Computed values

Cs2Cu2TiSe4 [P4_2/mcm, #132], -2% (001) biaxial strain by DFT-PBEsol => volume 26 Å³/atom [measured: unstrained Cs2Cu2TiSe4 (P42/mcm): volume = 27.08 Å³/atom (153 K, diffraction)]